First-principles data

formula, space group, system, theory, result, experimental value
MgTe (magnesium telluride), P6_3/mmc, under 2 GPa, GW (G0W0 from PBE), calculated minimum vertical band gap 1.664 eV, MgTe (F-43m) at ambient pressure: band gap = 3.5 eV (quoted in the Experimental column of Table 1)
HfTa, P-3m1, -, r2SCAN, formation enthalpy 0.27 eV/atom, -